PBE gives the (11-20) surface of MnFeNi (P3m1) (6.1 Å film) (remark: doubtful) a density of states within about 0.2 eV of the Fermi level of 1.633 states/eV per atom. PBE predicts that a (010)-oriented RbCs₄F₅ surface (C2/m) (4.3 Å slab) has a computed smallest direct gap of 4.420 eV. PBE predicts that a (112̄0)-oriented AlGa₂As₃ surface (P3m1) (6.1 Å slab) has a computed smallest direct gap of 0.651 eV. MACE-MPA-0 (machine-learned potential) gives Hf3Ta5C5 (Cm) a shear modulus (Hill average) of 99.39 GPa, a Young's modulus (Hill average) of 260.0 GPa, a highest zone-centre vibration of the computed cell of 633.7 cm⁻¹ and an energy of mixing from Hf8C5 and Ta8C5 in the R-3m structure of -10.47 meV/atom. PBE gives substitutional B on the C site (site 5 of 5) in SnSi₄C₅ (Cm) (on 1 of 15 sublattice sites) a substitution energy of 1.62 eV. rev-vdW-DF2 gives a neutral interstitial N atom in pyrite-type platinum diantimonide (supercell size: 24 atoms, chemical potential limit: Sb-rich) (remark: doubtful: it includes the strain energy of another functional's geometry) a defect formation energy of 3.82 eV. r2SCAN+D3(BJ) gives a (110)-oriented half-Heusler SnAuLu surface (11.6 Å slab) a computed band gap of 0.00 eV. PBE+D3(BJ) gives a (100)-oriented β-tin-type indium antimonide surface (14.5 Å slab) a density of states within about 0.2 eV of the Fermi level of 0.472 states/eV per atom. LDA gives AgAuCd₂ (Fm3̄m) a density of states within about 0.4 eV of the Fermi level of 0.239 states/eV per atom. PBEsol gives BaSrO2 (P4/mmm) an energy of formation of -2.64 eV/atom. RPBE+D3 gives BiSbSeTe₂ (R3m) (remark: doubtful: the gap is so narrow that the bands may be inverted) a hole mass (harmonic mean over directions) of 0.119 m_e. PBEsol gives a neutral vacant Ga site (site 3 of 3) in AlGa₅Sb₆ (P2) (24-atom cell, μ_i = μ_i(pure element)) (remark: doubtful: it includes the strain energy of another functional's geometry) a defect formation energy of 2.13 eV. r2SCAN gives R8 germanium a density of states within about 0.4 eV of the Fermi level of 0.094 states/eV per atom. r2SCAN predicts that a (101̄0)-oriented wurtzite mercury telluride surface (15.9 Å slab) has an electron affinity of 4.66 eV. In experiments on HgTe (F-43m), the electron affinity is 5.5 eV. PBE+D3(BJ) gives an atomically thin sheet of Mo₂WS₆ (Cm) (2 layers thick) a computed band gap of 1.20 eV. PBEsol gives a neutral vacant Ba site in cubic barium stannate (35-atom cell, μ_i = μ_i(pure element)) a defect formation energy of 9.07 eV. rVV10 gives a neutral interstitial Cu atom in WNbSe₃Te (P3m1) (24-atom cell, μ_i = μ_i(pure element)) a defect formation energy of 0.73 eV. PBE gives NiPdPtFe (Pmmm) a density of states within about 0.4 eV of the Fermi level of 0.951 states/eV per atom, a spin polarisation near the Fermi level of -53.83 % and a largest spin moment on one atom of 3.185 μB. r2SCAN gives Nb₃As (Pm3̄n) a lattice constant a of 5.123 Å. r2SCAN+rVV10 predicts that an atomically thin sheet of MoSeTe (Pmn2₁) (1 layer thick) has a density of states within about 0.2 eV of the Fermi level of 0.175 states/eV per atom. PET-OMat-S (machine-learned potential) predicts that MnSb (manganese antimonide) (P6₃/mmc) has a volume of 20.1 Å³/atom. Measurements on MnSb (P63/mmc) find a volume of 21.26 Å³/atom (diffraction). PBE predicts that AlIn₂As₃ (P3m1) has a lattice constant a of 4.259 Å and a lattice constant c of 10.44 Å. PBE gives AlVO₃ (R3c) (remark: doubtful) a density of states within about 0.4 eV of the Fermi level of 0.550 states/eV per atom and a spin polarisation near the Fermi level of 100 %. PBEsol gives a (101̄0)-oriented Hg₃Cd₃S₃TeSe₂ surface (P31m) (6.4 Å slab) an ionization energy of 5.72 eV.